DFT results

Compound & Space group & Case & Theory & Remark & Result & expt. \\
\hline
Au$_2$In$_6$Sn & P-3m1 & +1.2% equibiaxial strain in (0001) & SevenNet-0 (machine-learned potential) & - & V/N 27 Å^3/atom & - \\
Ca2AlVO6 & Fm-3m & at 6 GPa & DFT-r2SCAN & doubtful & computed smallest valence-to-conduction band gap at the same k-point 1.592 eV & - \\
rhombohedral Co1 Mg1 O6 Ti2 & R3 & on the lattice of MgMnTi2O6 & DFT-PBE & - & mean nearest-neighbour (NN) spacing 1.926 Å; average Co-site bond length (6 nearest neighbors) 2.134 Å & - \\
Fe13Mn3 & P4/mmm & +0.75% biaxial strain in the (001) plane & DFT-PBEsol & - & a-axis lattice constant 5.619 Å; unit-cell parameter c 5.486 Å; D$_{calc}$ 8.539 g cm⁻³; mean nearest-neighbour (NN) spacing 2.410 Å; shortest bond length from Fe to its first coordination sphere 2.407 Å; maximum distance from Fe to its first-shell neighbors 2.421 Å & - \\
Ag$_2$In$_2$SnSb & P-4m2 & - & DFT-PBE & - & density of electronic states g(E) within roughly 0.2 eV on either side of the Fermi level 0.372 states/eV per atom & - \\
Co2PtNi & Pmmm & - & vdW-DF-cx & - & magnetic moment per atom 1.1 Bohr magnetons per atom & - \\
Fe$_5$Si$_3$ & P6$_3$/mcm & - & DFT (LDA) & - & density of electronic states g(E) within roughly 0.4 eV on either side of the Fermi level 0.998 states/eV per atom; spin polarization near the Fermi level -30.51 %; max. atomic spin moment m$_s$ 1.611 Bohr magnetons & ordered moment 1.05 μB (Mn5Si3 type, for Fe, one of two inequivalent Fe sites) \\
GaAlAsSb & P3m1 & - & PBE+D3 & - & computed band-gap energy 0.0 eV & - \\
GeSi$_7$ & Cmm2 & - & DFT-PBE & - & maximum distance from Si to its first-shell neighbors 2.454 Å & - \\
CoMoS$_2$Se$_2$ & - & freestanding sheet, uniaxial ΔL/L$_0$ = -3% along the in-plane direction orthogonal to a shortest lattice vector & DFT-PBEsol & - & electron work function 4.9 eV & - \\
tetragonal perovskite SrRuO$_3$ & I4/mcm & - & DFT-PBEsol & doubtful: it includes the strain energy of another functional's geometry & relative energy E$_{rel}$ (reference: C2/m structure) -1.41 meV per atom & - \\
WMo3S8 & Pmm2 & - & GFN1-xTB (tight binding) & doubtful: it relaxed to a cell whose proportions differ from the given one's by over 8% & V/N 18 Å^3/atom & - \\
Bi$_2$FeAlO$_6$ & P4/mmm & - & MACE-MPA-0 (machine-learned potential) & - & lowest ω$_{opt}$(Γ) (< 0 if imaginary) -256.1 cm⁻¹ & - \\
YInNb$_2$S$_4$Se$_4$ & - & freestanding sheet & DFT-PBE & - & mean nearest-neighbour (NN) spacing 2.513 Å; thickness d from the bottommost to the topmost atom 3.147 Å; a-axis lattice constant 7.292 Å; lattice constant b 13.54 Å; average Y-site bond length (6 nearest neighbors) 2.776 Å & - \\
AgNiAsCl & R3m & (0001) in-plane biaxial strain of +1.6%, no out-of-plane cell relaxation & DFT-PBE & - & density of electronic states g(E) within roughly 0.2 eV on either side of the Fermi level 0.651 states/eV per atom; average Fermi velocity 3.096 10⁵ m/s; ΔE vs. the undeformed cell 3.007 meV per atom; mean in-plane stress σ$_∥$ (positive = tensile) 1.685 GPa & - \\
Fe$_4$Co$_5$Pt & Cmmm & - & DFT-PBEsol & - & density of electronic states g(E) within roughly 0.2 eV on either side of the Fermi level 0.963 states/eV per atom; spin polarization near the Fermi level -64.10 %; max. atomic spin moment m$_s$ 2.580 Bohr magnetons & - \\
RbCdBr$_3$ & P6$_3$/mmc & - & SevenNet-0 (machine-learned potential) & - & formation energy from the elements -1.3 eV/atom & RbCdBr3 (Pnma): formation enthalpy -727 kJ/mol (by solution calorimetry) \\
BaCaTi$_2$O$_6$ & P4/mmm & +3% equibiaxial strain in (110) & DFT-r2SCAN & - & effective mass of electrons 0.64 m0 & - \\
PtSSe & P-3m1 & P-3m1 order with 25% unlike pairs & rev-vdW-DF2 & - & density of electronic states g(E) within roughly 0.4 eV on either side of the Fermi level 0.192 states/eV per atom & - \\
SbB$_3$N$_4$ & P-6m2 & - & DFT (LDA) & - & density of electronic states g(E) within roughly 0.2 eV on either side of the Fermi level 0.298 states/eV per atom & - \\
NaOH & R3m & +0.75% shear strain between [0001] and [11-20] & AM05 & - & effective mass of electrons 0.44 m0 & - \\
SnZrSe2Te2 & - & sheet & DFT-PBEsol & doubtful & density of electronic states g(E) within roughly 0.2 eV on either side of the Fermi level 0.214 states/eV per atom & - \\
SnBiSbTe$_4$ & - & freestanding sheet, both in-plane lattice constants changed by +3% & DFT-PBEsol & - & electron affinity (EA) 4.8 eV & - \\
NiMn$_2$Se$_4$ & Fd-3m & - & SevenNet-l3i5 (machine-learned potential) & - & lowest ω$_{opt}$(Γ) (< 0 if imaginary) 88.73 cm⁻¹ & - \\